Simulation summary

B2NP (P3m1); B3PW91; calculated minimum vertical band gap 2.405 eV
Sc2MgCdAl2O8 (Pm), lattice parameters set to Sc2MgCdGa2O8 values; DFT-LDA; calculated minimum vertical band gap 2.974 eV
GeSi2N4 (Pm), under uniaxial strain of -3% in the [001] direction; HSE06@PBE; calculated minimum vertical band gap 5.010 eV
PbCdSe2 (I4/mcm); r²SCAN; calculated minimum vertical band gap 0.331 eV
Ag2TaNbO6 (C2); GGA-PBEsol; calculated minimum vertical band gap 1.475 eV
GaBO2S (Ima2), under +3.6% shear between [010] and [001]; HSE06@PBE; calculated minimum vertical band gap 3.407 eV
K2SnCSiO7 (P21/m); HSE06@PBE; calculated minimum vertical band gap 5.208 eV
Li2RhScO4 (P-3m1), at 5 GPa; HSE; calculated minimum vertical band gap 3.279 eV
antimony(III) selenide, 2D sheet; HSE06@PBE; calculated minimum vertical band gap 1.212 eV
ScTaO4 (Pnc2), +1.6% uniaxial strain along [001]; GGA-PBE; calculated minimum vertical band gap 3.515 eV
sodium bromide (F-43m); GW (G0W0 from PBE); calculated minimum vertical band gap 7.081 eV [expt.: NaBr (rock-salt, Fm-3m): band gap = 7.5 eV (approximate)]
HfSeTe, sheet, +6% biaxial strain in its plane; HSE; calculated minimum vertical band gap 1.563 eV
Rb2Cs2PCl (R-3m); HSE03 (remark: doubtful: the step to a band edge, which was taken from another method's bands, may not hold here); calculated minimum vertical band gap 0.616 eV
HfZr2TiO8 (P2/m), +1% isotropic strain within the (001) plane; GGA-PBEsol; calculated minimum vertical band gap 2.427 eV
MoSSe, 2D sheet; HSE06@PBE; calculated minimum vertical band gap 2.111 eV
Ga3AlP3As (R3m); LAK; calculated minimum vertical band gap 2.119 eV
MgZn2O3 (P3m1), +3% biaxial strain in the (0001) plane; vdW-DF-C09; calculated minimum vertical band gap 1.297 eV [expt.: MgZn2O3 (alloy, P63mc): band gap = 3.99 eV (film, optical transmission)]
NaBiSSe (I41md), -1.5% isotropic strain within the (110) plane; GGA-PBEsol; calculated minimum vertical band gap 0.738 eV
Mg2CdSe2S (Cmc21); optB88-vdW; calculated minimum vertical band gap 2.087 eV
LiLaTi2O6 (I-42m), at 6 GPa; GGA-PBEsol; calculated minimum vertical band gap 2.207 eV
ordered Hf0.5Zr0.5Se2 (I-4m2), under uniaxial strain of +3% in the [001] direction; HSEsol (remark: doubtful: the step to a band edge, which was taken from another method's bands, may not hold here); calculated minimum vertical band gap 0.811 eV
Cd3ZnTe2Se2 (Pm), -2.25% isotropic strain within the (001) plane; HSE; calculated minimum vertical band gap 1.343 eV
ScInAl2O6 (P-3m1), under uniaxial strain of +1% in the [11-20] direction; GGA-PBE; calculated minimum vertical band gap 3.132 eV
HfSeO, 2D sheet; HSE06@PBE; calculated minimum vertical band gap 2.697 eV